DFT results

| compound | symmetry | case | method | volume [Å³ per atom] | lab value |
|---|---|---|---|---|---|
| SiO2 | C2, No. 5 | +2% biaxial strain parallel to (001) | PBE | 18 | unstrained SiO2 (P3221): volume 12.55 Å³/atom (diffraction) |
| face-centered cubic Ag | - | - | PBE | 18 | volume 16.87 Å³/atom (diffraction) |
| Pb2ZrTiO6 | Fm-3m, No. 225 | - | SevenNet-l3i5 (machine-learned potential) | 14 | - |
| InNa3Se2 | Pmmm, No. 47 | P = 2 GPa | PET-OMAD-S (machine-learned potential) | 29 | - |
| InGaAl2O6 | R3, No. 146 | +1.6% [0001] uniaxial strain | PBE | 10 | - |
| D022 TiAl3 | I4/mmm | - | LDA | 15 | - |
| AlGaMgO4 | R3m, No. 160 | P = 3 GPa | r2SCAN | 10 | - |
| BC8 Sn | - | - | WC | 31 | Sn (I41/amd): volume 27.06 Å³/atom (298 K, diffraction) |